First-principles data

| Crystal | Space group | System | Functional | Remark | Result | expt. |
|---|---|---|---|---|---|---|
| Ti6TaAlC4 | P-6m2 | - | r²SCAN | - | a 3.045 Å; lattice parameter c 19.13 Å | - |
| C2Hf4Si | P2_1/m | substitutional B on the C site (B_{C}), substitution level 1/8 | r²SCAN | - | a 3.387 Å; b-axis lattice constant 11.56 Å; lattice parameter c 5.814 Å; average of the 6 shortest interatomic distances from the doping site 2.350 Å; change in average atomic volume 0.923 % | - |
| LaAu10Ag2 | P-1 | Mg substituting for Ag, 1 in 4 | r²SCAN | - | a 5.565 Å; b-axis lattice constant 7.224 Å; lattice parameter c 7.278 Å; average of the 10 shortest interatomic distances from the doping site 2.768 Å; change in average atomic volume -0.127 % | - |
| Fe3RhSb8 | P2/m | - | PBEsol | - | a 5.781 Å; b-axis lattice constant 3.183 Å; lattice parameter c 12.95 Å | - |
| Cl6Cs2KV | Fm-3m | substitutional Cr on the vanadium site (Cr_{V}), substitution level 1/4 | PBEsol | - | a 10.58 Å; average of the 6 shortest interatomic distances from the doping site 2.330 Å; change in average atomic volume -0.331 % | - |
| La3CuSnSe7 | P63 | Br substituting for Se (site 1 of 3), 1 in 14 | r²SCAN | - | a 10.55 Å; lattice parameter c 6.844 Å; mean separation between the doped site and its nearest neighbour (NN) 2.942 Å; change in average atomic volume 3.035 % | - |
| UO3 | P212121 | - | PBEsol | - | a 5.196 Å; b-axis lattice constant 5.471 Å; lattice parameter c 7.422 Å | a = 5.224 Å (X-ray diffraction, on the paper's own axes) |
| LaAuSi | P63/mmc | - | r²SCAN | - | a 4.365 Å; lattice parameter c 8.516 Å | - |
| Ag2Mg3Rh | P4/mmm | substitutional Mn on the Mg site (Mn_{Mg}) (13-fold site), substitution level 1/12 | r²SCAN | - | a 3.157 Å; lattice parameter c 10.12 Å; average of the 13 shortest interatomic distances from the doping site 2.876 Å; change in average atomic volume -0.410 % | - |
| Fe3Ge | Pm-3m | Mo substituting for Ge, 1 in 8 | r²SCAN | doubtful: the k-mesh, or the interpolation on it, may be too coarse | a 3.669 Å; average of the 12 shortest interatomic distances from the doping site 2.634 Å; change in average atomic volume 0.193 % | - |
| infinite-layer CuO2Sr | - | substitutional Ge on the Cu site (Ge_{Cu}), substitution level 1/8 | r²SCAN | - | a 3.943 Å; lattice parameter c 3.424 Å; average of the 4 shortest interatomic distances from the doping site 1.848 Å; change in average atomic volume 1.233 % | - |
| Ge4Si3 | Imm2 | substitutional As on the Si site (As_{Si}) (site 2 of 6), 8.33% As doping | r²SCAN | - | a 3.952 Å; b-axis lattice constant 3.941 Å; lattice parameter c 39.00 Å; average of the 4 shortest interatomic distances from the doping site 2.498 Å; change in average atomic volume 0.672 % | - |
| Ga4Mn3 | R-3m | - | PBEsol | - | a 4.161 Å; lattice parameter c 19.50 Å | - |
| B2Nb3 | P4/mbm | substitutional Cu on the Nb site (Cu_{Nb}) (12-fold site), substitution level 1/18 | r²SCAN | - | a 6.175 Å; lattice parameter c 3.284 Å; average of the 12 shortest interatomic distances from the doping site 2.706 Å; change in average atomic volume -1.281 % | - |
| δ′-NNb | - | substitutional Zn on the Nb site (Zn_{Nb}), substitution level 1/18 | r²SCAN | - | a 2.973 Å; lattice parameter c 5.554 Å; average of the 6 shortest interatomic distances from the doping site 2.251 Å; change in average atomic volume -0.224 % | - |
| scheelite-type CaMoO4 | - | substitutional vanadium on the Ca site, substitution level 1/8 | r²SCAN | - | a 5.194 Å; lattice parameter c 11.37 Å; average of the 8 shortest interatomic distances from the doping site 2.403 Å; change in average atomic volume -1.385 % | - |
| BaCO3 | Imm2 | substitutional N on the O site (N_{O}) (4-fold site), substitution level 1/18 | r²SCAN | - | a 4.153 Å; b-axis lattice constant 7.113 Å; lattice parameter c 5.389 Å; mean separation between the doped site and its nearest neighbour (NN) 1.312 Å; change in average atomic volume -1.371 % | - |
| AlPt9Ta2 | P4/mmm | - | r²SCAN | - | a 3.947 Å; lattice parameter c 11.85 Å | - |
| GeHf3 | P1 | - | r²SCAN | - | a 5.431 Å; b-axis lattice constant 8.198 Å; lattice parameter c 8.199 Å | - |
| Fe4LiP4U | Cmmm | substitutional S on the P site (S_{P}) (site 1 of 2), 25% S doping | r²SCAN | - | a 5.297 Å; b-axis lattice constant 9.205 Å; lattice parameter c 5.305 Å; average of the 5 shortest interatomic distances from the doping site 2.217 Å; change in average atomic volume 0.203 % | - |
| Ti2RhGa3 | P63/mmc | Pb substituting for Ga (11-fold site), 1 in 18 | r²SCAN | - | a 4.331 Å; lattice parameter c 11.49 Å; average of the 11 shortest interatomic distances from the doping site 2.905 Å; change in average atomic volume 2.062 % | - |
| InNTi2 MAX phase | - | - | r²SCAN | - | a 3.074 Å; lattice parameter c 14.03 Å | a = 3.07, c = 13.97 Å (hexagonal) |
| Ti2Co3Ni | R-3m | Hf substituting for Ti, 1 in 8 | r²SCAN | - | a 4.679 Å; lattice parameter c 11.98 Å; average of the 16 shortest interatomic distances from the doping site 2.847 Å; change in average atomic volume 5.592 % | - |
| InIr2Zr | P4/mmm | - | r²SCAN | - | a 4.324 Å; lattice parameter c 3.666 Å | - |